Relaxed structures from a DFT study of interstitial Ta in BaTiO3 (R3m)

They can include metastable forms and reference structures, such as a clean host or a free molecule. Learned potentials proposed many of the starting structures, and made any amorphous part.

A periodic cell (Ba12O36TaTi12, charge +3), relaxed in DD-RSH-CAM with forces of up to 0.32 eV/Å left:
61
Lattice="-5.6797 6.5584 -4.6628 2.8399 8.198 4.6628 5.6797 6.5584 -4.6628" pbc="T T T"
O 2.921 9.738 -6.866
Ba 0.11 9.827 -6.902
O -2.864 9.802 -6.824
O 1.349 12.363 -6.769
O -0.047 14.718 -6.788
O 1.387 17.255 -6.761
O -1.415 12.333 -6.747
Ti 0.072 13.165 -5.777
Ba 2.781 11.43 -4.7
O 4.151 13.935 -4.705
O -2.741 6.532 -4.53
O -4.263 9.018 -4.452
O 4.331 9.01 -4.517
O -1.379 9.054 -4.546
O 1.386 9.066 -4.541
Ba -2.894 11.464 -4.493
O -0.015 11.451 -4.486
O 1.352 13.991 -4.502
O 2.81 16.35 -4.499
Ba -5.376 6.643 -4.433
O 2.914 6.743 -4.361
O 1.663 18.85 -4.321
Ti -0.024 9.832 -3.595
Ti 5.63 9.772 -3.545
Ti 2.669 14.836 -3.515
Ta 2.891 4.943 -3.169
Ba 5.282 12.952 -2.866
O -0.022 8.145 -2.262
Ba -2.842 8.218 -2.274
O 2.744 13.047 -2.256
Ba -0.088 13.111 -2.283
Ba -0.031 3.204 -2.204
O -1.387 5.721 -2.249
O 1.347 5.715 -2.216
Ba 2.824 8.263 -2.225
O -1.516 10.704 -2.171
O 1.382 10.652 -2.179
O 4.138 10.651 -2.196
O 1.418 15.588 -2.233
O 4.284 15.552 -2.174
O -1.349 15.618 -2.074
Ti -0.11 6.616 -1.321
Ti 2.701 11.468 -1.314
Ti -2.899 11.401 -1.165
Ti 0.019 16.346 -1.159
Ti 5.642 16.378 -1.176
Ti 6.481 13.557 -0.765
O 4.748 12.554 -0.12
Ba -0.057 9.812 0.033
Ba 2.878 14.753 -0.007
O -0.028 4.768 0.079
O 1.387 7.388 0.111
Ba 5.567 9.862 0.053
O 1.527 12.306 0.129
O -1.234 12.326 0.189
O 4.121 7.381 0.28
O 2.77 9.784 0.255
Ti 2.714 8.155 1.126
Ti 0.146 13.063 1.072
O 2.593 6.54 2.685
O 1.286 8.777 2.664

A periodic cell (Ba12O36TaTi12, charge +3), relaxed in DD-RSH-CAM:
61
Lattice="-5.6797 6.5584 -4.6628 2.8399 8.198 4.6628 5.6797 6.5584 -4.6628" pbc="T T T"
O -2.804 9.897 -6.918
Ba -0.007 9.881 -6.937
O 2.862 9.771 -6.836
O -1.431 12.33 -6.828
O -0.026 14.717 -6.753
O 1.442 17.263 -6.78
O 1.329 12.326 -6.697
Ti -2.862 8.168 -5.776
Ti 2.658 8.265 -5.809
Ti -0.039 13.15 -5.756
O 4.227 13.909 -4.666
Ba -0.053 6.532 -4.622
O 2.955 6.531 -4.613
O 1.407 8.995 -4.569
Ba 2.748 11.462 -4.645
O -2.722 6.441 -4.452
O -1.383 9.032 -4.52
O 4.31 9.009 -4.488
O -0.043 11.412 -4.454
O -1.465 13.93 -4.489
O 1.384 13.971 -4.491
O 2.808 16.4 -4.549
O -4.292 9.102 -4.436
Ba -5.193 6.756 -4.179
Ti -0.091 9.845 -3.53
Ti 5.604 9.835 -3.548
Ti 2.619 14.8 -3.45
Ta 2.743 4.891 -3.313
Ba 5.184 12.908 -2.593
Ba 2.813 8.217 -2.283
O 1.492 15.559 -2.287
Ba -0.039 3.185 -2.215
O -1.364 5.688 -2.197
O 1.427 5.761 -2.241
O -0.027 8.125 -2.22
Ba -2.832 8.178 -2.221
O -1.481 10.64 -2.184
O 1.385 10.619 -2.174
O 4.14 10.643 -2.184
O 2.719 13.041 -2.21
Ba -0.084 13.117 -2.234
O -1.387 15.596 -2.183
O 4.291 15.59 -2.189
O -2.893 13.124 -2.114
Ti -0.15 6.615 -1.199
Ti 2.688 11.405 -1.217
Ti -2.859 11.29 -1.139
Ti 7.143 13.96 -1.111
Ba 5.595 9.849 0.045
O -0.037 4.841 0.125
Ba 2.763 4.93 0.139
Ba -0.04 9.759 0.08
O 2.811 9.795 0.127
O 4.312 12.344 0.147
O 7.144 12.45 0.087
O 1.455 7.387 0.151
O 1.429 12.215 0.15
O -1.322 12.302 0.214
Ti 2.841 8.214 1.053
Ti 0.102 12.995 1.123
O 1.406 8.937 2.511

A periodic cell (Ba12O36TaTi12, charge +3), relaxed in DD-RSH-CAM with forces of up to 0.13 eV/Å left:
61
Lattice="-5.6797 6.5584 -4.6628 2.8399 8.198 4.6628 5.6797 6.5584 -4.6628" pbc="T T T"
Ba 0.017 9.818 -6.94
O -2.782 9.865 -6.883
O 2.828 9.918 -6.918
O -0.022 14.754 -6.891
O -1.396 12.278 -6.803
O 1.342 12.361 -6.778
O 1.386 17.215 -6.83
Ti -0.034 13.034 -5.783
Ti 2.875 8.4 -5.632
Ba 2.763 11.474 -4.651
Ba 0.01 6.534 -4.638
O -2.772 6.593 -4.553
O 4.149 13.91 -4.583
O -4.273 8.997 -4.505
O 4.29 9.047 -4.493
O -1.383 9.085 -4.498
O 1.342 9.095 -4.528
O -0.026 11.502 -4.512
O 1.373 13.98 -4.51
Ba -5.398 6.544 -4.434
O 2.797 16.361 -4.447
O 2.912 6.686 -4.302
Ti 2.695 14.707 -3.574
Ti 5.734 9.64 -3.513
Ti -0.032 9.819 -3.539
Ta 2.786 4.863 -3.332
Ba 5.291 12.596 -2.649
Ba -2.835 8.201 -2.26
Ba -0.074 13.091 -2.263
Ba 0.012 3.258 -2.245
O -1.38 5.766 -2.229
O 1.411 5.773 -2.177
O -0.043 8.169 -2.194
Ba 2.808 8.23 -2.185
O 1.316 10.648 -2.154
O -1.581 10.779 -2.163
O 2.741 13.028 -2.218
O -1.24 15.609 -2.162
O 1.512 15.589 -2.167
O 4.053 10.603 -2.137
O 4.725 15.307 -2.031
Ti 6.365 14.423 -1.335
Ti -0.104 6.568 -1.239
Ti 2.656 11.411 -1.203
Ti -2.94 11.51 -1.227
Ti 0.072 16.236 -1.139
O -0.024 4.805 0.045
Ba 5.592 9.801 0.038
O 6.985 12.544 0.025
Ba 2.784 4.913 0.116
Ba -0.094 9.788 0.102
O 1.373 12.292 0.134
O 1.384 7.43 0.211
O 4.183 7.39 0.162
O 2.784 9.814 0.156
O -1.396 12.363 0.177
O 4.28 12.389 0.175
Ti 2.782 8.193 1.092
Ti 0.044 12.979 1.164
O 1.677 9.162 2.536
O 2.609 6.644 2.55

A periodic cell (Ba12O36TaTi12, charge +3), relaxed in DD-RSH-CAM with forces of up to 0.13 eV/Å left:
61
Lattice="-5.6797 6.5584 -4.6628 2.8399 8.198 4.6628 5.6797 6.5584 -4.6628" pbc="T T T"
O -2.787 9.874 -6.879
Ba 0.03 9.872 -6.932
O 2.869 9.914 -6.933
O -1.433 12.328 -6.819
O -0.048 14.727 -6.77
O 1.389 17.256 -6.802
O 1.341 12.368 -6.691
Ti 2.712 8.214 -5.8
Ti -0.049 13.137 -5.742
Ba -0.021 6.547 -4.625
O 2.936 6.491 -4.579
O -2.712 6.651 -4.566
Ba 2.739 11.458 -4.642
O 4.171 13.931 -4.633
O 4.293 8.996 -4.516
O -4.292 9.097 -4.461
O -1.403 9.09 -4.526
O 1.325 9.085 -4.51
Ba -2.903 11.464 -4.516
O -0.06 11.49 -4.459
O 1.37 14.012 -4.465
O 2.77 16.435 -4.54
Ba -5.188 6.743 -4.174
Ti 5.617 9.819 -3.561
Ti -0.058 9.854 -3.568
Ti 2.673 14.747 -3.433
Ta 2.743 4.872 -3.302
Ba 5.184 12.879 -2.586
Ba 2.81 8.22 -2.313
Ba -0.035 3.183 -2.22
O -1.38 5.748 -2.227
O 1.415 5.747 -2.228
O -0.042 8.14 -2.199
Ba -2.839 8.206 -2.225
O -1.53 10.68 -2.153
O 1.356 10.659 -2.152
O 4.095 10.652 -2.187
Ba -0.111 13.104 -2.224
O 2.712 13.11 -2.24
O 1.439 15.627 -2.227
O 4.248 15.566 -2.237
O -1.307 15.665 -2.117
Ti -0.151 6.626 -1.218
Ti 2.67 11.386 -1.194
Ti -2.908 11.29 -1.134
Ti 7.127 13.985 -1.105
Ti 0.059 16.291 -1.136
Ba 5.583 9.825 0.041
O -0.059 4.829 0.116
O 1.408 7.378 0.102
Ba -0.096 9.784 0.077
O 2.77 9.807 0.109
O 1.436 12.285 0.122
O 7.134 12.455 0.085
O 4.18 7.398 0.174
O 4.307 12.317 0.171
O -1.323 12.391 0.197
Ti 2.745 8.18 1.011
Ti 0.104 12.938 1.192
O 1.465 8.922 2.442
O 2.74 6.593 2.506

A periodic cell (Ba12O36TaTi12, charge +3), relaxed in HSE06 with forces of up to 0.19 eV/Å left:
61
Lattice="-5.6797 6.5584 -4.6628 2.8399 8.198 4.6628 5.6797 6.5584 -4.6628" pbc="T T T"
O -2.805 9.892 -6.914
Ba -0.009 9.877 -6.933
O 2.858 9.773 -6.835
O -1.427 12.321 -6.836
O -0.019 14.721 -6.751
O 1.438 17.263 -6.786
O 1.35 12.318 -6.704
Ti -2.87 8.158 -5.776
Ti 2.652 8.267 -5.805
Ti -0.032 13.143 -5.759
O 4.228 13.91 -4.666
Ba -0.047 6.531 -4.615
O 2.953 6.527 -4.615
O 1.412 8.993 -4.567
Ba 2.752 11.46 -4.635
O -2.721 6.457 -4.459
O -1.383 9.035 -4.519
O 4.31 8.999 -4.494
O -0.038 11.418 -4.457
O -1.461 13.927 -4.493
O 1.382 13.969 -4.484
O 2.806 16.406 -4.544
O -4.278 9.103 -4.442
Ba -5.193 6.764 -4.178
Ti 5.608 9.834 -3.55
Ti -0.098 9.847 -3.516
Ti 2.62 14.793 -3.426
Ta 2.741 4.886 -3.323
Ba 5.191 12.903 -2.59
Ba 2.814 8.213 -2.287
O 1.48 15.566 -2.273
Ba -0.039 3.191 -2.216
O -1.369 5.691 -2.201
O 1.429 5.761 -2.242
O -0.023 8.134 -2.223
Ba -2.836 8.179 -2.214
O -1.476 10.64 -2.183
O 1.387 10.622 -2.168
O 4.145 10.637 -2.19
Ba -0.086 13.113 -2.227
O 2.718 13.054 -2.211
O -1.38 15.597 -2.177
O 4.282 15.582 -2.194
O -2.888 13.134 -2.125
Ti -0.151 6.614 -1.192
Ti 2.697 11.406 -1.208
Ti -2.865 11.293 -1.127
Ti 7.145 13.964 -1.123
Ba 5.597 9.847 0.046
O -0.035 4.844 0.114
Ba 2.763 4.928 0.136
O 1.449 7.383 0.142
Ba -0.045 9.765 0.084
O 2.814 9.796 0.128
O 4.3 12.331 0.138
O 7.143 12.443 0.082
O 1.426 12.22 0.153
O -1.336 12.308 0.207
Ti 2.832 8.203 1.048
Ti 0.09 13.007 1.13
O 1.411 8.942 2.498

A periodic cell (Ba12O36TaTi12, charge +3, net moment 2 μB), relaxed in DD-RSH-CAM with forces of up to 0.15 eV/Å left:
61
Lattice="-5.6797 6.5584 -4.6628 2.8399 8.198 4.6628 5.6797 6.5584 -4.6628" pbc="T T T"
O -2.784 9.875 -6.882
Ba 0.039 9.859 -6.935
O 2.871 9.917 -6.932
O -1.428 12.327 -6.818
O -0.049 14.735 -6.777
O 1.386 17.261 -6.804
O 1.34 12.368 -6.69
Ti 2.709 8.217 -5.801
Ti -0.052 13.132 -5.742
O 2.936 6.494 -4.578
Ba -0.02 6.551 -4.628
O -2.709 6.65 -4.564
Ba 2.743 11.454 -4.644
O 4.159 13.937 -4.62
O 4.29 8.994 -4.518
O -4.294 9.098 -4.461
O -1.403 9.093 -4.523
O 1.325 9.089 -4.503
O -0.061 11.494 -4.463
O 1.373 14.012 -4.464
O 2.772 16.445 -4.545
Ba -5.18 6.741 -4.172
Ti 5.621 9.809 -3.559
Ti -0.061 9.859 -3.567
Ti 2.686 14.723 -3.434
Ta 2.745 4.871 -3.306
Ba 5.189 12.868 -2.588
Ba 2.813 8.217 -2.31
Ba -0.035 3.183 -2.22
O 1.413 5.75 -2.229
O -1.381 5.751 -2.224
O -0.045 8.136 -2.191
Ba -2.843 8.205 -2.224
O -1.528 10.684 -2.16
O 1.352 10.661 -2.15
O 4.089 10.653 -2.183
Ba -0.109 13.106 -2.227
O 2.713 13.117 -2.246
O 1.438 15.627 -2.225
O 4.244 15.572 -2.234
O -1.307 15.664 -2.116
Ti -0.142 6.618 -1.221
Ti 2.669 11.376 -1.187
Ti -2.909 11.287 -1.132
Ti 7.12 13.998 -1.11
Ti 0.067 16.286 -1.141
Ba 5.59 9.814 0.042
O -0.063 4.827 0.114
Ba 2.77 4.903 0.143
O 1.404 7.377 0.103
Ba -0.102 9.784 0.085
O 2.766 9.809 0.108
O 1.438 12.288 0.122
O 7.133 12.46 0.083
O 4.178 7.398 0.173
O 4.309 12.318 0.169
O -1.32 12.395 0.193
Ti 2.743 8.176 1.011
Ti 0.106 12.937 1.192
O 1.462 8.927 2.439
O 2.738 6.604 2.504

A periodic cell (Ba12O36TaTi12, charge +4, atomic moments summing to 0.9 μB), relaxed in r2SCAN with forces of up to 0.19 eV/Å left:
61
Lattice="-5.6797 6.5584 -4.6628 2.8399 8.198 4.6628 5.6797 6.5584 -4.6628" pbc="T T T"
Ba 0.421 13.287 -8.83
O -2.805 9.85 -6.897
O 2.858 9.803 -6.871
Ba -0.009 9.858 -6.904
O -1.426 12.306 -6.849
O -0.006 14.738 -6.767
O 1.43 17.252 -6.816
O 1.397 12.305 -6.723
Ti 2.658 8.271 -5.778
Ti -2.869 8.123 -5.748
Ti -0.014 13.118 -5.723
Ba -0.038 6.545 -4.594
O 2.939 6.521 -4.62
O 1.426 8.995 -4.569
Ba 2.751 11.451 -4.61
O 4.205 13.917 -4.645
O -2.736 6.583 -4.542
O 4.307 8.969 -4.522
O -4.218 9.058 -4.514
O -1.381 9.053 -4.53
O -0.029 11.45 -4.475
O -1.459 13.933 -4.509
O 1.383 13.971 -4.478
O 2.804 16.413 -4.526
Ti 5.604 9.817 -3.524
Ti -0.11 9.859 -3.469
Ti 2.653 14.765 -3.396
Ta 2.751 4.872 -3.322
Ba 5.216 12.885 -2.566
Ba 2.815 8.203 -2.283
Ba -0.045 3.2 -2.219
O -1.394 5.706 -2.224
O 1.422 5.734 -2.242
Ba -2.839 8.188 -2.205
O -0.011 8.151 -2.226
O -1.456 10.645 -2.187
O 1.387 10.632 -2.175
O 4.155 10.607 -2.218
O -2.887 13.145 -2.161
Ba -0.08 13.106 -2.214
O 2.712 13.092 -2.215
O 1.432 15.605 -2.227
O 4.276 15.57 -2.202
O -1.358 15.617 -2.144
Ti -0.145 6.618 -1.178
Ti 2.71 11.402 -1.169
Ti -2.871 11.3 -1.106
Ti 7.146 13.976 -1.141
O -0.029 4.82 0.089
Ba 2.778 4.912 0.142
O 1.424 7.367 0.119
Ba -0.054 9.779 0.092
O 2.806 9.814 0.121
Ba 5.615 9.83 0.056
O 1.41 12.263 0.141
O 4.293 12.312 0.123
O 7.135 12.424 0.062
O -1.357 12.339 0.189
Ti 2.805 8.187 1.042
Ti 0.07 12.993 1.198
O 1.418 8.95 2.463
